First-principles data

Ti2AlC MAX phase (P63/mmc) / GGA-PBEsol / bulk modulus K 146 GPa; vs expt.: bulk modulus = 139.6 GPa (300 K, resonant ultrasound spectroscopy)
S2TlY (R-3m), carriers: electrons / a thermal average over PBEsol's bands (fitted to HSE06's, with spin-orbit coupling) / electron conductivity effective mass (HSE06) 0.939 m_0